Computed values

## hexagonal NbTaCN (P6̄, no. 174), uniaxial strain ∥ [0001]: +2%, transverse dimensions constant
DFT-r2SCAN results
DOS within ~0.4 eV of EF: 0.323 states/eV per atom

## HfZr2TiSi4 (Pm)
LAK results
remark: doubtful: the average over energy may be far from the value at the Fermi level itself, and can even change the other way
DOS within ~0.4 eV of EF: 0.300 states/eV per atom

## CaPdCoAs2 (P-4m2)
optB88-vdW results
DOS within ~0.4 eV of EF: 0.681 states/eV per atom
highest spin moment of any atom: 1.173 μB

## NbTi3O8 (C2/m), -3% biaxial strain in the (001) plane, other dimensions held
GFN1-xTB (tight binding) results
DOS within ~0.4 eV of EF: 0.379 states/eV per atom
E(ε) − E(0): 18.45 meV atom⁻¹
mean in-plane stress (negative in compression): -11.05 GPa

## trigonal AgPtRu₂ (P3m1, no. 156), -1.5% isotropic strain within the (0001) plane
DFT-PBE results
DOS within ~0.4 eV of EF: 0.688 states/eV per atom

## tetragonal AlAg₂Li (P4/mmm, no. 123), ordering with P4/mmm symmetry, 33% of pairs unlike
PBEsol+D3(BJ) results
remark: doubtful
DOS within ~0.4 eV of EF: 0.286 states/eV per atom

## ZnIn2P2I2 (R3m)
DFT (LDA) results
DOS within ~0.4 eV of EF: 0.291 states/eV per atom

## T2-V₅B₂Si, -0.8% isotropic strain within the (100) plane
DFT-r2SCAN results
DOS within ~0.4 eV of EF: 0.426 states/eV per atom
E(ε) − E(0): 2.537 meV atom⁻¹
mean in-plane stress (negative in compression): -4.520 GPa

## hexagonal ordered Ta₀.₅Nb₀.₅N (P6̄, no. 174), -0.5% isotropic strain within the (0001) plane
LAK results
remark: doubtful
DOS within ~0.4 eV of EF: 0.106 states/eV per atom

## monoclinic TiMo₂HfO₈ (P2/m, no. 10), uniaxial strain ∥ [001]: +1.5%, transverse dimensions constant
DFT-PBEsol results
DOS within ~0.4 eV of EF: 0.451 states/eV per atom
spin polarization near the Fermi level: 74.57 %
highest spin moment of any atom: 0.964 μB
E(ε) − E(0): 2.276 meV atom⁻¹
uniaxial stress σ (positive in tension): 4.072 GPa

## Pd4Au3Ag2In3 (P-3m1), at 9 GPa
DFT (LDA) results
DOS within ~0.4 eV of EF: 0.326 states/eV per atom

## WMoN2 (P-6m2), P-6m2 order with 6% unlike pairs
SCAN results
DOS within ~0.4 eV of EF: 0.437 states/eV per atom

## hexagonal LaIBr (P6₃mc, no. 186)
optB88-vdW results
remark: doubtful
DOS within ~0.4 eV of EF: 0.851 states/eV per atom

## tetragonal TaTiO₄ (P4̄2₁m, no. 113), -2.25% isotropic strain within the (001) plane
AM05 results
DOS within ~0.4 eV of EF: 0.525 states/eV per atom
spin polarization near the Fermi level: 49.42 %
highest spin moment of any atom: 0.681 μB
E(ε) − E(0): 13.63 meV atom⁻¹
mean in-plane stress (negative in compression): -8.520 GPa

## monoclinic Sn₈Cu₅Au₃ (Pm, no. 6), [001] axis strained uniaxially by +2%
DFT-PBEsol results
DOS within ~0.4 eV of EF: 0.328 states/eV per atom
E(ε) − E(0): 3.464 meV atom⁻¹
uniaxial stress σ (positive in tension): 2.636 GPa

## orthorhombic Mo₂WNbS₈ (Pmm2, no. 25), [100] axis strained uniaxially by -1%
PBE+D3(BJ) results
remark: doubtful
DOS within ~0.4 eV of EF: 0.230 states/eV per atom

## orthorhombic Sn₂MoTaS₈ (Pmm2, no. 25), +1% biaxial strain in (010), no Poisson relaxation
r2SCAN+D3(BJ) results
DOS within ~0.4 eV of EF: 0.330 states/eV per atom
E(ε) − E(0): 2.218 meV atom⁻¹
mean in-plane stress (negative in compression): 1.721 GPa

## monoclinic MoTi₂Hf₃N₆ (Pm, no. 6), -0.8% isotropic strain within the (010) plane
DFT-PBEsol results
DOS within ~0.4 eV of EF: 0.371 states/eV per atom
E(ε) − E(0): 2.410 meV atom⁻¹
mean in-plane stress (negative in compression): -4.515 GPa

## orthorhombic NbIr₂RuO₈ (Cmm2, no. 35), uniaxial strain ∥ [001]: +1.6%, transverse dimensions constant
DFT-PBE results
DOS within ~0.4 eV of EF: 0.428 states/eV per atom
spin polarization near the Fermi level: -3.73 %
highest spin moment of any atom: 0.422 μB
E(ε) − E(0): 3.603 meV atom⁻¹
uniaxial stress σ (positive in tension): 6.682 GPa

## PtCo (R-3m), on the lattice of RuCo
DFT-PBEsol results
DOS within ~0.4 eV of EF: 1.421 states/eV per atom
highest spin moment of any atom: 1.704 μB
observed: unstrained PtCo (CuAuI type, P4/mmm): ordered moment 1.6 μB (for Co, atomically ordered)

## rutile VO₂, ferromagnetic configuration
PW91 results
DOS within ~0.4 eV of EF: 0.548 states/eV per atom
spin polarization near the Fermi level: 86.83 %
highest spin moment of any atom: 1.028 μB

## monoclinic MoTiTe₄ (P2₁/m, no. 11)
DFT (LDA) results
DOS within ~0.4 eV of EF: 0.462 states/eV per atom

## murashkoite (FeP)
DFT-PBEsol results
DOS within ~0.4 eV of EF: 0.444 states/eV per atom
highest spin moment of any atom: 0.618 μB
observed: ordered moment 0.46 μB (MnP-type orthorhombic, helimagnetic, for Fe, neutron diffraction)

## Cr5FeSe3Te3 (P3m1), -0.5% biaxial strain in the (0001) plane
DFT-r2SCAN results
DOS within ~0.4 eV of EF: 0.599 states/eV per atom
spin polarization near the Fermi level: 9.07 %
highest spin moment of any atom: 3.803 μB